Simulation summary

When ordered SnS0.25Se0.75 (space group No. 6) is calculated with r2SCAN+rVV10, the calculated direct gap E_g,dir is 1.115 eV. Measurements on SnS0.25Se0.75 (alloy, Pnma) find a band gap of 0.94 eV (300 K).